Simulation summary

CdAl (Pm-3m) by PBEsol → density ρ 5.839 g/cm3, mean distance to the closest neighbouring atom 2.953 Å, unit-cell edge length a 3.410 Å, shortest Cd–X distance (X any atom) 2.953 Å
HfMoN₂ (P-6m2) by PBEsol → density ρ 11.73 g/cm3, mean distance to the closest neighbouring atom 2.189 Å, unit-cell edge length a 2.927 Å, c-axis lattice parameter 5.769 Å, mean distance between the molybdenum site and the 6 closest atoms 2.155 Å
Ge2V2Te5 (P-3m1) by rVV10 → density ρ 6.005 g/cm3, mean distance to the closest neighbouring atom 2.868 Å, unit-cell edge length a 4.125 Å, c-axis lattice parameter 16.61 Å, mean distance between the vanadium site and the 6 closest atoms 2.840 Å
yellow thallous iodide by r2SCAN → density ρ 6.836 g/cm3, mean distance to the closest neighbouring atom 3.345 Å, unit-cell edge length a 4.671 Å, cell length b 13.11 Å, c-axis lattice parameter 5.258 Å, mean distance between the thallium site and the 9 closest atoms 3.687 Å; vs lab value: density 7.1 g/cm³ (yellow rhombic), a = 4.582, b = 12.92, c = 5.251 Å (diffraction, on the paper's own axes)
Ta₃TiC₄ (C2/m) by PBE → density ρ 12.06 g/cm3, mean distance to the closest neighbouring atom 2.206 Å, unit-cell edge length a 10.43 Å, cell length b 3.146 Å, c-axis lattice parameter 5.444 Å, interaxial angle β in the conventional cell 100.0 °
Ta (Fm-3m) by PBEsol → density ρ 16.48 g/cm3, mean distance to the closest neighbouring atom 2.954 Å, unit-cell edge length a 4.178 Å, shortest Ta–X distance (X any atom) 2.954 Å; vs lab value: Ta (Im-3m): density 16600 kg/m³ (at STP)
tungsten monophosphide (WP) (P6₃/mmc) by PBE → density ρ 9.935 g/cm3, mean distance to the closest neighbouring atom 2.363 Å, unit-cell edge length a 4.093 Å, c-axis lattice parameter 4.949 Å, shortest W–X distance (X any atom) 2.363 Å; vs lab value: WP (Pnma): density 12.4 g/cm³
cubic trisodium antimonide by PBEsol → density ρ 3.073 g/cm3, mean distance to the closest neighbouring atom 3.223 Å, unit-cell edge length a 7.442 Å, mean distance between the antimony site and the 8 closest atoms 3.223 Å; vs lab value: Na3Sb (Na3As type, P63/mmc): density 2.69 g/cm³ (X-ray density)